{"formula": "InSc3Li4S8", "sg": "R-3m, rhombohedral", "xc": "r²SCAN", "m_e* (DOS) [m_e]": 0.63, "effective density of states in the conduction band at room temperature [cm⁻³]": 1.2e+19, "energy of the next conduction band above the lowest one [eV]": 0.39, "m_h* [m_e]": 0.94, "density-of-states mass m_d* for holes [m_e]": 3.5, "valence-band effective DOS at room temperature [cm⁻³]": 1.6e+20}
{"formula": "scheelite strontium tungsten oxide", "xc": "r²SCAN", "m_e* (DOS) [m_e]": 3.7, "effective density of states in the conduction band at room temperature [cm⁻³]": 1.8e+20, "energy of the next conduction band above the lowest one [eV]": 0.01, "m_h* [m_e]": 3.6, "density-of-states mass m_d* for holes [m_e]": 6.7, "valence-band effective DOS at room temperature [cm⁻³]": 4.3e+20}
{"formula": "manganese tris(metaphosphate) (MnP3O9)", "sg": "Pccn, orthorhombic", "xc": "r²SCAN+U", "m_e* (DOS) [m_e]": 7.5, "effective density of states in the conduction band at room temperature [cm⁻³]": 5.1e+20, "CB1–CB2 separation within the CBM spin channel [eV]": 0.48, "m_h* [m_e]": 3.8, "density-of-states mass m_d* for holes [m_e]": 5.8, "valence-band effective DOS at room temperature [cm⁻³]": 3.5e+20}
{"formula": "AlAcTeO6", "sg": "P-31c, trigonal", "xc": "r²SCAN", "m_e* (DOS) [m_e]": 0.53, "effective density of states in the conduction band at room temperature [cm⁻³]": 9.6e+18, "energy of the next conduction band above the lowest one [eV]": 0.49, "m_h* [m_e]": 3.1, "density-of-states mass m_d* for holes [m_e]": 12, "valence-band effective DOS at room temperature [cm⁻³]": 1.1e+21}
{"formula": "C4H12N6O4S2", "sg": "C2/c", "xc": "r²SCAN+rVV10", "m_e* (DOS) [m_e]": 5.8, "effective density of states in the conduction band at room temperature [cm⁻³]": 3.5e+20, "energy of the next conduction band above the lowest one [eV]": 0.07, "m_h* [m_e]": 4.1, "density-of-states mass m_d* for holes [m_e]": 5.0, "valence-band effective DOS at room temperature [cm⁻³]": 2.8e+20}
{"formula": "CePbBr6", "sg": "R-3, rhombohedral", "xc": "r²SCAN+rVV10", "m_e* (DOS) [m_e]": 43, "effective density of states in the conduction band at room temperature [cm⁻³]": 7e+21, "energy of the next conduction band above the lowest one [eV]": 0.11, "m_h* [m_e]": 2.7, "density-of-states mass m_d* for holes [m_e]": 6.1, "valence-band effective DOS at room temperature [cm⁻³]": 3.8e+20}
{"formula": "RbPuO6Se", "sg": "P1, triclinic", "xc": "r²SCAN", "m_e* (DOS) [m_e]": 18, "effective density of states in the conduction band at room temperature [cm⁻³]": 1.9e+21, "CB1–CB2 separation within the CBM spin channel [eV]": 0.03, "absolute energy difference between the majority- and minority-spin conduction band edges [eV]": 0.10, "m_h* [m_e]": 5.7, "density-of-states mass m_d* for holes [m_e]": 5.0}
{"formula": "TiCaN2", "sg": "Pna21, orthorhombic", "xc": "r²SCAN", "m_e* (DOS) [m_e]": 2.2, "effective density of states in the conduction band at room temperature [cm⁻³]": 8.3e+19, "energy of the next conduction band above the lowest one [eV]": 0.06, "m_h* [m_e]": 1.1, "density-of-states mass m_d* for holes [m_e]": 1.1, "valence-band effective DOS at room temperature [cm⁻³]": 2.8e+19}
{"formula": "SrBaAsCl", "sg": "R3m, rhombohedral", "xc": "r²SCAN+rVV10", "m_e* (DOS) [m_e]": 1.1, "effective density of states in the conduction band at room temperature [cm⁻³]": 3e+19, "energy of the next conduction band above the lowest one [eV]": 2.06, "m_h* [m_e]": 3.1, "density-of-states mass m_d* for holes [m_e]": 7.0, "valence-band effective DOS at room temperature [cm⁻³]": 4.7e+20}
{"formula": "Sr2TmRuO6", "sg": "P21/c", "xc": "r²SCAN", "m_e* (DOS) [m_e]": 1.9, "effective density of states in the conduction band at room temperature [cm⁻³]": 6.6e+19, "CB1–CB2 separation within the CBM spin channel [eV]": 0.38, "m_h* [m_e]": 3.2, "density-of-states mass m_d* for holes [m_e]": 4.9, "valence-band effective DOS at room temperature [cm⁻³]": 2.7e+20}
{"formula": "Y6Sr13F43", "sg": "R3, rhombohedral", "xc": "r²SCAN", "m_e* (DOS) [m_e]": 0.61, "effective density of states in the conduction band at room temperature [cm⁻³]": 1.2e+19, "CB1–CB2 separation within the CBM spin channel [eV]": 0.87, "absolute energy difference between the majority- and minority-spin conduction band edges [eV]": 0.70, "m_h* [m_e]": 21, "density-of-states mass m_d* for holes [m_e]": 6.1}
{"formula": "V2ZnCaO6", "sg": "P-1, triclinic", "xc": "r²SCAN+U", "m_e* (DOS) [m_e]": 7.0, "effective density of states in the conduction band at room temperature [cm⁻³]": 4.6e+20, "CB1–CB2 separation within the CBM spin channel [eV]": 0.01, "absolute energy difference between the majority- and minority-spin conduction band edges [eV]": 0.74, "m_h* [m_e]": 4.8, "density-of-states mass m_d* for holes [m_e]": 4.4}
{"formula": "ScYTeO6", "sg": "P-31c, trigonal", "xc": "r²SCAN", "m_e* (DOS) [m_e]": 3.6, "effective density of states in the conduction band at room temperature [cm⁻³]": 1.7e+20, "energy of the next conduction band above the lowest one [eV]": 0.10, "m_h* [m_e]": 5.8, "density-of-states mass m_d* for holes [m_e]": 11, "valence-band effective DOS at room temperature [cm⁻³]": 9.3e+20}
{"formula": "scandium dihydrogen phosphate (Sc(H2PO4)3)", "sg": "R3c, rhombohedral", "xc": "r²SCAN", "m_e* (DOS) [m_e]": 7.3, "effective density of states in the conduction band at room temperature [cm⁻³]": 5e+20, "energy of the next conduction band above the lowest one [eV]": 0.00, "m_h* [m_e]": 8.5, "density-of-states mass m_d* for holes [m_e]": 6.8, "valence-band effective DOS at room temperature [cm⁻³]": 4.5e+20}
{"formula": "cadmium(II) telluride (CdTe)", "sg": "R-3m, rhombohedral", "xc": "r²SCAN+rVV10", "m_e* (DOS) [m_e]": 0.36, "effective density of states in the conduction band at room temperature [cm⁻³]": 5.4e+18, "energy of the next conduction band above the lowest one [eV]": 0.27, "m_h* [m_e]": 0.47, "density-of-states mass m_d* for holes [m_e]": 1.5, "valence-band effective DOS at room temperature [cm⁻³]": 4.8e+19, "measured": "CdTe (F-43m): hole mass = 0.72 mₑ (of the heavy hole)"}
{"formula": "VCaTlCl6", "sg": "P312, trigonal", "xc": "r²SCAN+U+rVV10", "m_e* (DOS) [m_e]": 8.8, "effective density of states in the conduction band at room temperature [cm⁻³]": 6.5e+20, "CB1–CB2 separation within the CBM spin channel [eV]": 1.26, "absolute energy difference between the majority- and minority-spin conduction band edges [eV]": 1.20, "m_h* [m_e]": 1.8, "density-of-states mass m_d* for holes [m_e]": 1.9}
{"formula": "In(NO3)3·5H2O", "sg": "C2/c, monoclinic", "xc": "r²SCAN+rVV10", "m_e* (DOS) [m_e]": 16, "effective density of states in the conduction band at room temperature [cm⁻³]": 1.7e+21, "energy of the next conduction band above the lowest one [eV]": 0.00, "m_h* [m_e]": 27, "density-of-states mass m_d* for holes [m_e]": 19, "valence-band effective DOS at room temperature [cm⁻³]": 2.1e+21}
{"formula": "calcium bromide chloride (CaBrCl)", "sg": "P3m1, trigonal", "xc": "r²SCAN+rVV10", "m_e* (DOS) [m_e]": 2.4, "effective density of states in the conduction band at room temperature [cm⁻³]": 9.5e+19, "energy of the next conduction band above the lowest one [eV]": 1.58, "m_h* [m_e]": 1.6, "density-of-states mass m_d* for holes [m_e]": 2.1, "valence-band effective DOS at room temperature [cm⁻³]": 7.4e+19}
{"formula": "PaCuRbSe3", "sg": "Cmcm, orthorhombic", "xc": "r²SCAN+rVV10", "m_e* (DOS) [m_e]": 9.4, "effective density of states in the conduction band at room temperature [cm⁻³]": 7.2e+20, "CB1–CB2 separation within the CBM spin channel [eV]": 0.00, "density-of-states mass m_d* for holes [m_e]": 24, "valence-band effective DOS at room temperature [cm⁻³]": 2.9e+21, "separation of the two highest valence bands in the VBM spin channel [eV]": 0.00}
{"formula": "GaTlSiO4", "sg": "P31c, trigonal", "xc": "r²SCAN", "m_e* (DOS) [m_e]": 1.6, "effective density of states in the conduction band at room temperature [cm⁻³]": 5.3e+19, "energy of the next conduction band above the lowest one [eV]": 1.02, "m_h* [m_e]": 2.6, "density-of-states mass m_d* for holes [m_e]": 4.4, "valence-band effective DOS at room temperature [cm⁻³]": 2.3e+20}
{"formula": "C8H16Mn3N6O16", "sg": "P-1", "xc": "r²SCAN+U+rVV10", "m_e* (DOS) [m_e]": 6.2, "effective density of states in the conduction band at room temperature [cm⁻³]": 3.8e+20, "CB1–CB2 separation within the CBM spin channel [eV]": 0.02, "absolute energy difference between the majority- and minority-spin conduction band edges [eV]": 0.02, "m_h* [m_e]": 7.1, "density-of-states mass m_d* for holes [m_e]": 4.2}
{"formula": "C5H4O2N2", "sg": "P21", "xc": "r²SCAN+rVV10", "m_e* (DOS) [m_e]": 13, "effective density of states in the conduction band at room temperature [cm⁻³]": 1.2e+21, "energy of the next conduction band above the lowest one [eV]": 0.00, "m_h* [m_e]": 3.4, "density-of-states mass m_d* for holes [m_e]": 5.3, "valence-band effective DOS at room temperature [cm⁻³]": 3e+20}
{"formula": "ZnBiBaF7", "sg": "P21/c, monoclinic", "xc": "r²SCAN", "m_e* (DOS) [m_e]": 3.9, "effective density of states in the conduction band at room temperature [cm⁻³]": 1.9e+20, "energy of the next conduction band above the lowest one [eV]": 0.00, "m_h* [m_e]": 9.6, "density-of-states mass m_d* for holes [m_e]": 8.7, "valence-band effective DOS at room temperature [cm⁻³]": 6.5e+20}
{"formula": "sulphuric acid (H2SO4)", "sg": "P21/c, monoclinic", "xc": "r²SCAN+rVV10", "m_e* (DOS) [m_e]": 0.55, "effective density of states in the conduction band at room temperature [cm⁻³]": 1e+19, "energy of the next conduction band above the lowest one [eV]": 1.55, "m_h* [m_e]": 15, "density-of-states mass m_d* for holes [m_e]": 12, "valence-band effective DOS at room temperature [cm⁻³]": 1e+21}
{"formula": "Zn2Ba2As3", "sg": "C2/m, monoclinic", "xc": "r²SCAN+rVV10", "m_e* (DOS) [m_e]": 1.1, "effective density of states in the conduction band at room temperature [cm⁻³]": 3e+19, "energy of the next conduction band above the lowest one [eV]": 0.11, "m_h* [m_e]": 0.46, "density-of-states mass m_d* for holes [m_e]": 1.2, "valence-band effective DOS at room temperature [cm⁻³]": 3.4e+19}
{"formula": "TaAg2RbS4", "sg": "Ama2, orthorhombic", "xc": "r²SCAN+rVV10", "m_e* (DOS) [m_e]": 3.0, "effective density of states in the conduction band at room temperature [cm⁻³]": 1.3e+20, "energy of the next conduction band above the lowest one [eV]": 0.00, "m_h* [m_e]": 1.9, "density-of-states mass m_d* for holes [m_e]": 5.3, "valence-band effective DOS at room temperature [cm⁻³]": 3.1e+20}
{"formula": "OsLi6RbO6", "sg": "R-3m, rhombohedral", "xc": "r²SCAN", "m_e* (DOS) [m_e]": 17, "effective density of states in the conduction band at room temperature [cm⁻³]": 1.8e+21, "CB1–CB2 separation within the CBM spin channel [eV]": 0.00, "m_h* [m_e]": 24, "density-of-states mass m_d* for holes [m_e]": 29, "valence-band effective DOS at room temperature [cm⁻³]": 3.8e+21}
{"formula": "PtCs2Br3Cl", "sg": "Amm2, orthorhombic", "xc": "r²SCAN+rVV10", "m_e* (DOS) [m_e]": 1.5, "effective density of states in the conduction band at room temperature [cm⁻³]": 4.8e+19, "energy of the next conduction band above the lowest one [eV]": 2.87, "m_h* [m_e]": 11, "density-of-states mass m_d* for holes [m_e]": 8.9, "valence-band effective DOS at room temperature [cm⁻³]": 6.7e+20}
{"formula": "chromium(V) fluoride (CrF5)", "sg": "C2/c, monoclinic", "xc": "r²SCAN+U+rVV10", "m_e* (DOS) [m_e]": 8.3, "effective density of states in the conduction band at room temperature [cm⁻³]": 6e+20, "CB1–CB2 separation within the CBM spin channel [eV]": 0.04, "absolute energy difference between the majority- and minority-spin conduction band edges [eV]": 0.85, "m_h* [m_e]": 17, "density-of-states mass m_d* for holes [m_e]": 14}
{"formula": "MgLiK2Cl5", "sg": "Cmc21, orthorhombic", "xc": "r²SCAN+rVV10", "m_e* (DOS) [m_e]": 0.44, "effective density of states in the conduction band at room temperature [cm⁻³]": 7.2e+18, "energy of the next conduction band above the lowest one [eV]": 0.73, "m_h* [m_e]": 3.3, "density-of-states mass m_d* for holes [m_e]": 6.9, "valence-band effective DOS at room temperature [cm⁻³]": 4.6e+20}
{"formula": "MoMgF6", "sg": "P-31c, trigonal", "xc": "r²SCAN+U", "m_e* (DOS) [m_e]": 36, "effective density of states in the conduction band at room temperature [cm⁻³]": 5.4e+21, "CB1–CB2 separation within the CBM spin channel [eV]": 1.14, "m_h* [m_e]": 42, "density-of-states mass m_d* for holes [m_e]": 40, "valence-band effective DOS at room temperature [cm⁻³]": 6.4e+21}
{"formula": "C4H12BN", "sg": "P-1, triclinic", "xc": "r²SCAN+rVV10", "m_e* (DOS) [m_e]": 1.7, "effective density of states in the conduction band at room temperature [cm⁻³]": 5.7e+19, "energy of the next conduction band above the lowest one [eV]": 0.86, "m_h* [m_e]": 4.6, "density-of-states mass m_d* for holes [m_e]": 7.3, "valence-band effective DOS at room temperature [cm⁻³]": 5e+20}